We ran r2SCAN0 on Ca₃La₄O₉ (R32) and found that its calculated smallest direct gap is 5.814 eV. We ran rVV10 on Ti₃TeS₅ (Cm) and found that its density is 3.755 g/cm³, its mean distance to the nearest neighbour is 2.478 Å, its lattice constant a is 5.941 Å, its lattice constant b is 10.30 Å, its lattice constant c is 6.482 Å and its β of the conventional cell is 105.9 °. When Ba2Pd2SiGe5 (Amm2) (+2.4% shear strain between [010] and [100]) is calculated with PBEsol (remark: without LO-TO splitting), the top optical phonon is 286 cm-1. When MoIrPt₈ (P4/m) is calculated with MS-B86bl, the density of states within about 0.4 eV of the Fermi level is 0.929 states/eV per atom. We ran r2SCAN+D3(BJ) on CdI2-type tin(IV) selenide (+1.5% [112̄0] uniaxial strain) and found that its lattice constant a is 3.829 Å, its lattice constant c is 6.195 Å, its density is 5.787 g/cm³, its mean distance to the nearest neighbour is 2.703 Å, its shortest distance from Sn to its first shell of neighbours is 2.703 Å and its longest distance from Sn to its first shell of neighbours is 2.725 Å. In experiments on unstrained SnSe2 (CdI2-type layered, P-3m1), a = 3.83 Å (single crystal, HRTEM). In experiments on unstrained SnSe2 (trigonal, P-3m1), the density is 6.01 g/cm³. We ran r2SCAN+rVV10 on ordered CdS₀.₅Te₀.₅ (R3̄m) (under 2 GPa pressure) and found that its volume is 23.1 Å³/atom. When LAO (P6₃/mmc) is calculated with r2SCANh, the calculated band gap is 4.87 eV. Measurements on LaAlO3 (perovskite) find a band gap of 5.6 eV (d-state bandgap). When Hf₅Hg (P4/mmm) is calculated with HSE06, the density of states within about 0.2 eV of the Fermi level is 0.853 states/eV per atom, the shear modulus (Hill average) is 59.15 GPa, the Young's modulus (Hill average) is 150.8 GPa, the elastic constant C11 is 201.8 GPa, the elastic constant C12 is 32.21 GPa and the elastic constant C13 is 96.30 GPa.